Calculated properties

crystal, symmetry, case, measured, functional, remark, cell volume per atom [A^3/atom]
trigonal Se, P3121, +3% biaxial strain in the (0001) plane, unstrained Se (P3121): volume = 26.10 Å³/atom (diffraction), r²SCAN+rVV10, -, 28.1
trigonal lead cadmium iodide (Pb2CdI6), "P-31m, trigonal", -, -, HSE06+D3, -, 42.2
orthorhombic YInO3, -, at 3 GPa, YInO3 (P63cm) at ambient pressure: volume = 13.86 Å³/atom (diffraction), DFT-PBEsol, -, 12.6
Mo2SnP, Pmn21, -, -, DFT-HSE06, -, 16.6
orthorhombic cesium vanadium selenide (CsVSe3), "C2221, orthorhombic", -, -, DFT-PBEsol, -, 27.3
monoclinic sodium silver fluoride (NaAgF2), "P21/m, monoclinic", -, -, HISS, doubtful, 13.9
kotulskite (PdTe), -, +2.4% biaxial strain in the (10-10) plane, unstrained PdTe (P63/mmc): volume = 21.17 Å³/atom (diffraction), DFT-PBEsol, -, 21.4
delafossite LaCuO2, "R-3m, rhombohedral", -1.2% biaxial strain in the (0001) plane, unstrained LaCuO2 (R-3m): volume = 18.10 Å³/atom (diffraction), SCAN+rVV10, -, 17.6